Ni2FeO2(BO3) (Pbam): theory against experiment

Volume: calculated: r2SCAN+U 9.43 Å³/atom; r2SCAN 9.32 Å³/atom | expt.: 9.38 Å³/atom (diffraction)
Density: calculated: r2SCAN 5.23 g/cm³; r2SCAN+U 5.16 g/cm³ | expt.: 5.19 g/cm³ (bonaccordite)
Curie-Weiss temperature: calculated: r2SCAN+U -152 K | expt.: -832 K